Calculated properties

- Au1 Pd2 V1 (P4/mmm, #123): SevenNet-0 (machine-learned potential) mean atomic volume 15.4 Å3/atom
- SrIrNi (Imma), +0.8% uniaxial strain along [100]: HSE12s+SOC density of states N(E) averaged over approximately E_F ± 0.2 eV 0.461 states/eV per atom
- Ni6ZnGe (P-6m2): r2SCAN density of states N(E) averaged over approximately E_F ± 0.2 eV 0.872 states/eV per atom, spin polarization near E_F -60.82 %, largest on-site spin moment 0.315 Bohr magnetons
- Cu1 Sc3 (Pm-3m, #221): r2SCAN (remark: doubtful: the average over energy may be far from the value at the Fermi level itself, and can even change the other way) density of states N(E) averaged over approximately E_F ± 0.2 eV 1.439 states/eV per atom
- InGa3Te4 (R3m): r2SCAN+D3(BJ) formation energy from the elements -0.41 eV/atom
- Se3 Ti1 (Cmcm, #63): TASK calculated min. direct gap 0.414 eV
- Rb1 Se2 Yb1 (P63/mmc, #194), at the lattice parameters of KYbSe2: HSE06 (remark: 4f levels left out) calculated E_gap 2.84 eV
- Sr3Ti2O7 (Imm2), on the lattice of Ca3Ti2O7: LDA directional harmonic mean hole mass ⟨1/m_h*⟩⁻¹ 1.311 m₀
- Cd2 S4 Te1 Zn3 (R3m, #160): r2SCAN lowest photon energy hν with α ≥ 10 μm⁻¹ 3.044 eV, reflectance (589 nm) 21.29 %, n(589 nm) 2.711, extinction coefficient at 589 nm 0.086, n(193 nm) 2.109, extinction coefficient at 193 nm 2.017
- Sr2ZrSnO6 (Pmm2): PBEsol CBM effective mass 0.32 m₀
- Ga1 In1 Se3 Te1 Zn1 (P1, #1), under uniaxial strain of +2.4% in the [100] direction: PET-OMAD-S (machine-learned potential) mean atomic volume 27.1 Å3/atom
- C10H16N2O2 (P-1, #2), external pressure of 1 GPa: r2SCAN+D4 (remark: doubtful) directional harmonic mean hole mass ⟨1/m_h*⟩⁻¹ 4.657 m₀
- PdPt4 (C2/m), +1% uniaxial strain along [010]: r2SCAN maximum distance from Pd to its first-shell neighbors 2.808 Å, mean ε_trans -0.408 %
- Pt2 Se10 Sn2 Ti1 (P3m1, #156): r2SCAN+rVV10 cell parameter a 3.742 Å, unit cell dimension c 29.05 Å, ρ_calc 6.905 g cm⁻³, mean nearest-neighbour (NN) spacing 2.603 Å
- Au1 Co2 Sn1 (P4/mmm, #123), (100)-plane biaxial strain: +2%, cell clamped out of plane: PET-OMat-S (machine-learned potential) frequency of the lowest Γ-point optical mode (negative values denote imaginary frequencies) 70.33 cm^-1
- C1 Sn7 (Pmm2, #25): PBEsol density of states N(E) averaged over approximately E_F ± 0.2 eV 0.221 states/eV per atom
- Co3 Ge1 Mn2 (P-3m1, #164), external pressure of 6 GPa: rVV10 density of states N(E) averaged over approximately E_F ± 0.2 eV 0.365 states/eV per atom, spin polarization near E_F 99.91 %, largest on-site spin moment 2.885 Bohr magnetons
- Al3 As1 B3 N3 P2 (P1, #1): HSE06 calculated E_gap 0.74 eV
- C38H40Cl6N6O2S2 (P-1), at 2 GPa: mBEEF calculated min. direct gap 0.731 eV
- CO2 (R-3c), at 0.5 GPa: r2SCAN+rVV10 mean atomic volume 12.9 Å3/atom [lab value: CO2 (Pa-3) at ambient pressure: volume 14.82 Å³/atom (150 K, diffraction)]
- Ni1 Sc1 Ti1 (Pnma, #62): PBEsol formation energy from the elements -0.37 eV/atom
- Ga2 Se6 Sr3 (I4/mmm, #139): LAK density of states N(E) averaged over approximately E_F ± 0.4 eV 0.178 states/eV per atom
- 2H-SiC, initial structure: wurtzite: PBEsol mean atomic volume 10.3 Å3/atom [lab value: volume 10.34 Å³/atom (diffraction)]
- AlInN2 (P3m1): PBEsol CBM effective mass 0.14 m₀
- Np1 Rh2 Si2 (I4/mmm, #139): OFR2 mean atomic volume 16.2 Å3/atom
- Sr2Pt3AuGa4 (P-4m2), +1% biaxial strain in the (001) plane: r2SCAN density of states N(E) averaged over approximately E_F ± 0.2 eV 0.459 states/eV per atom, energy difference ΔE with respect to the unstrained lattice 0.694 meV/atom, mean in-plane stress σ_∥ (positive = tensile) 0.546 GPa
- Ag3 P1 Se4 (P-43m, #215): PET-MAD-S 1.6 (machine-learned potential) mean atomic volume 25.3 Å3/atom
- As2 Ga5 N2 P1 (R3m, #160): PET-MAD-S 1.6 (machine-learned potential) formation energy from the elements -0.24 eV/atom
- Fe5 Ga1 Ge1 Mn1 (Amm2, #38), under uniaxial strain of +0.5% in the [010] direction: PBEsol maximum distance from Fe to its first-shell neighbors 2.647 Å, mean ε_trans -0.165 %
- In2CS (I-42d): PBEsol CBM effective mass 0.07 m₀
- tetragonal double perovskite Cs2AgAuCl6, under uniaxial strain of +2.4% in the [001] direction: PBEsol frequency of the lowest Γ-point optical mode (negative values denote imaginary frequencies) 33.67 cm^-1
- Ti4SnSiC2 (P-6m2), -1% uniaxial strain along [11-20]: r2SCAN+D3(BJ)-ATM density of states N(E) averaged over approximately E_F ± 0.2 eV 0.389 states/eV per atom, energy difference ΔE with respect to the unstrained lattice 1.154 meV/atom, σ (uniaxial, tension positive) -2.675 GPa